Calculated properties

WMo3STe7 (P1) was studied in hybrid DFT (HSE06), where its theoretical widest DOS gap near the Fermi level EF equals 1.080 eV and its theoretical occupied-unoccupied gap equals 1.080 eV.
Within SG4, Mg4TiSiO8 (C2/m) is found to have a theoretical widest DOS gap near the Fermi level EF of 2.694 eV and a theoretical occupied-unoccupied gap of 2.694 eV.
Within DFT (r2SCAN), a neutral vacancy on the Cd sublattice (V_Cd) (4-fold site) in Cd2OS (Pnma) (32-atom cell) (remark: doubtful: the moment doesn't fit the electron count, so bands are partly filled on this k-mesh) is found to have a theoretical widest DOS gap near the Fermi level EF of 0.672 eV and a theoretical occupied-unoccupied gap of 0.000 eV.
Na on the Pb site (Na_Pb) (next to 3 Se and 3 Te) in Pb4SSe2Te (R3m) (1 in 16) was studied in hybrid DFT (HSE06), where its theoretical widest DOS gap near the Fermi level EF equals 0.745 eV and its theoretical occupied-unoccupied gap equals 0.000 eV.
stannite-type Ag2ZnSnS4 was studied in DD-RSH-CAM, where its theoretical widest DOS gap near the Fermi level EF equals 1.718 eV and its theoretical occupied-unoccupied gap equals 1.718 eV.
When undoped YTaO4 (P2/c) is measured, the band gap is 5.1 eV (powder, absorption edge and luminescence excitation). Within sX-LDA, Cu substituting for Ta in M'-YTaO4 (P2/c) (1 in 4) is found to have a theoretical widest DOS gap near the Fermi level EF of 3.367 eV and a theoretical occupied-unoccupied gap of 1.424 eV.
In experiments on Cu2ZnGeS4 (I-42m), the band gap is 2.25 eV (stannite, 300 K, direct). Within PBEsol+D3(BJ), stannite Cu2ZnGeS4 (I-42m) is found to have a theoretical widest DOS gap near the Fermi level EF of 0.421 eV and a theoretical occupied-unoccupied gap of 0.421 eV.
Al7P3As3Sb (Imm2) was studied in DFT (PBEsol), where its theoretical widest DOS gap near the Fermi level EF equals 0.784 eV and its theoretical occupied-unoccupied gap equals 0.784 eV.
Lu substituting for La in La3YO6 (R-3) (1 in 12) was studied in DFT (r2SCAN), where its theoretical widest DOS gap near the Fermi level EF equals 4.249 eV and its theoretical occupied-unoccupied gap equals 4.249 eV.
Within HSE12, Ba3Ta2O8 (R-3m) is found to have a theoretical widest DOS gap near the Fermi level EF of 6.546 eV and a theoretical occupied-unoccupied gap of 6.546 eV.
Within HISS, Li on the Na site (Li_Na) in KNaRu2O6 (C2/c) (16.7% Li) (remark: not the ground state) is found to have a theoretical widest DOS gap near the Fermi level EF of 3.295 eV, a theoretical occupied-unoccupied gap of 3.295 eV, a total magnetic moment per cell of 12 μB and a maximum spin magnetic moment on a single atom of 0.504 μB.
In experiments on undoped AlN (2H, P63mc), the band gap is 6.2 eV (300 K). Nb on the Al site (Nb_Al) in AlN (1 in 24) was studied in DFT (r2SCAN), where its theoretical widest DOS gap near the Fermi level EF equals 2.976 eV and its theoretical occupied-unoccupied gap equals 1.504 eV.
Cd3SSe2 (Cc) was studied in hybrid DFT (HSE06), where its theoretical widest DOS gap near the Fermi level EF equals 1.646 eV and its theoretical occupied-unoccupied gap equals 1.646 eV.
Bi substituting for Si in AgCuCdSiTe4 (I-4) (1 in 5) was studied in hybrid DFT (HSE06), where its theoretical widest DOS gap near the Fermi level EF equals 0.661 eV, its theoretical occupied-unoccupied gap equals 0.456 eV, its total magnetic moment per cell equals 1 μB and its maximum spin magnetic moment on a single atom equals 0.100 μB.
Te substituting for Se (next to 6 Pb) in MgPb2Se3 (P-3m1) (1 in 12) was studied in HISS, where its theoretical widest DOS gap near the Fermi level EF equals 0.935 eV and its theoretical occupied-unoccupied gap equals 0.935 eV.
Within r²SCAN+SOC, WMo3Se6Te2 (Cm) is found to have a theoretical widest DOS gap near the Fermi level EF of 0.851 eV and a theoretical occupied-unoccupied gap of 0.851 eV.